First-principles data

Crystal; Symmetry; Functional; Result; measured
scandium chromium sulfide Sc₃Cr₃S₇; R3; r2SCAN meta-GGA; "mean voltage with Li down to 0.05 V 0.77 V; capacity for Li down to 0.05 V 728 mAh/g; change of volume with Li down to 0.05 V 81 %"; -
Hf₃WOs₄ intermetallic; I4/mmm; r2SCAN meta-GGA; energy of formation -0.41 eV/atom; -
calcium manganese oxide CaMn₂O₄; Fdd2; r2SCAN meta-GGA; calculated band gap 2.02 eV; -
orthorhombic strontium plumbate; Pnma; an optimally tuned hybrid with spin-orbit coupling; calculated band gap 1.64 eV; band gap 1.76 eV (optical)
cesium zinc tin oxide Cs₂ZnSnO₄; I4̄; r2SCAN+rVV10; volume 19.1 Å³/atom; -
FeSeI; Pmn21; r2SCAN+rVV10; net moment 0.00 μB/atom; -
sodium osmium oxide Na₃Os₂O₇; I4/mmm; r2SCAN meta-GGA; "shear modulus 61 GPa; Young's modulus 159 GPa"; -
CoO(OH) (cobalt oxyhydroxide); R3m; r2SCAN+rVV10; net moment 0.00 μB/atom; -
vanadium nickel antimonide V₄Ni₅Sb₅; I4̄; r2SCAN+rVV10; energy of formation -0.24 eV/atom; -
barium lead tungsten oxide Ba₂PbWO₆; C2/m; HSE06 hybrid DFT; calculated band gap 2.94 eV; -
radium lanthanum rhenium oxide Ra₂LaReO₆; Fm3̄m; HSE06 hybrid DFT; volume 16.3 Å³/atom; -
Al₂(CN₂)₃; C2/m; DFT (PBE); energy of formation -0.36 eV/atom; -